Computed values

formula, space group, method, result, measured
Ba2SrTi3O9, P4/mmm, PET-OMat-S (machine-learned potential), mean atomic volume 12.8 Å^3/atom, -
hafnium disulfide, Pa-3, vdW-DF-C09, mean atomic volume 20.1 Å^3/atom, -
Ti3Mo5CN7, Cm, GGA-PBE, lattice parameter a 9.931 angstrom; unit cell dimension b 5.745 angstrom; lattice parameter c 5.618 angstrom; density 7.599 g/cm³; mean nearest-neighbor separation 2.153 angstrom; β angle of the conventional unit cell 90.09 deg, -
TiO2, P42/nmc, GGA-PBE, mean atomic volume 10.1 Å^3/atom, TiO2 (P42/mnm): volume = 10.41 Å³/atom (diffraction)